When orthorhombic BaFeO₂ in Cmcm, no. 63 is calculated with r2SCAN+U, the density ρ is 5.42 g/cm3 and the signed distance to the hull of all other phases (positive above) is 52 meV per atom. We ran DFT-r2SCAN on triclinic B₅SeS₄ in P-1, no. 2 and found that its atomic volume is 15.0 Å^3/atom. We ran r2SCAN+U on FeO in Cmcm and found that its atomic volume is 10.3 Å^3/atom. Experiment gives FeO (R-3m) a volume of 10.05 Å³/atom (10 K, diffraction). When monoclinic Sr₂MnFeO₆ in C2/m, no. 12 is calculated with DFT-r2SCAN, the atomic volume is 11.8 Å^3/atom. When orthorhombic ZnBe₄O₅ in Pna2₁, no. 33 is calculated with DFT-HSE06, the net magnetic moment μ is 0.00 μB/atom. We ran DFT-r2SCAN on orthorhombic PbW₂O₇ in Fmm2, no. 42 and found that its atomic volume is 13.0 Å^3/atom. We ran DFT-r2SCAN on tetragonal SrBe₂WO₆ in I4₁/a, no. 88 and found that its density ρ is 5.34 g/cm3, its signed distance to the hull of all other phases (positive above) is 186 meV per atom and its cohesive energy is 6.18 eV atom⁻¹. When hexagonal LaPtP in P6₃/mmc, no. 194 is calculated with DFT-HSE06, the atomic volume is 21.0 Å^3/atom. When KAsO2 in Pbcm is calculated with r2SCAN+rVV10, the net magnetic moment μ is 0.00 μB/atom. We ran DFT-HSE06 on tetragonal Ca₂ZnN₂ in I4/mmm, no. 139 and found that its calculated band gap E_g is 1.62 eV. Measurements on it find an optical gap of 1.6 eV (roughly, an indirect gap, at 300 K, by diffuse reflectance, on a polycrystal). We ran DFT-HSE06 on monoclinic DyTiO₃Cl in C2/m, no. 12 (remark: 4f levels left out) and found that its calculated band gap E_g is 4.93 eV. When rhombohedral Fe₂Co₄NiGa₃ in R-3m, no. 166 is calculated with DFT-PBEsol, the density ρ is 9.03 g/cm3 and the total density of states (TDOS) at E_F is 0.33 per eV per atom. We ran DFT-PBE on cubic Nb₄Os₇Si₆ in Im-3m, no. 229 and found that its net magnetic moment μ is 0.00 μB/atom. When orthorhombic GdSeCl in Pmmn, no. 59 is calculated with r2SCAN+rVV10, the net magnetic moment μ is 0.00 μB/atom. When rhombohedral NeTl₂Ca₃O₄ in R-3m, no. 166 is calculated with DFT-HSE06, the calculated band gap E_g is 2.74 eV. We ran r2SCAN+rVV10 on tetragonal Mn₂NiBe in P4mm, no. 99 and found that its density ρ is 6.61 g/cm3, its signed distance to the hull of all other phases (positive above) is 52 meV per atom, its cohesive energy is 4.12 eV atom⁻¹ and its total density of states (TDOS) at E_F is 0.49 per eV per atom. We ran r2SCAN linear response on tetragonal BaMnZnAs₂ in I-4m2, no. 119 and found that its linear-response magnon bandwidth W is 72 meV, its paramagnetic Curie temperature θ_p from linear-response theory is -580 K and its magnon velocity from linear response is 32.0 km s⁻¹. When orthorhombic Ti₂NiPd in Pmm2, no. 25 is calculated with DFT-r2SCAN (remark: the magnetic order is undecided), the net magnetic moment μ is 0.00 μB/atom. When monoclinic TiTaH in P2, no. 3 is calculated with DFT-r2SCAN, the atomic volume is 12.6 Å^3/atom. We ran DFT-r2SCAN on tetragonal LuTiGe in I4/mmm, no. 139 (NSP calculation) and found that its formation enthalpy is -0.72 eV atom⁻¹. When GdYI6 in R3 is calculated with r2SCAN+rVV10, the formation enthalpy is -1.61 eV atom⁻¹. We ran r2SCAN+rVV10 on trigonal BiAl₂AsO₆ in P-3, no. 147 and found that its calculated E_g^dir is 1.29 eV. We ran r2SCAN+rVV10 on monoclinic PbB₂O₃F₂ in P2₁, no. 4 and found that its net magnetic moment μ is 0.00 μB/atom. We ran DFT-r2SCAN on cubic cadmium hexafluorozirconate in Fm-3m, no. 225 and found that its atomic volume is 18.9 Å^3/atom.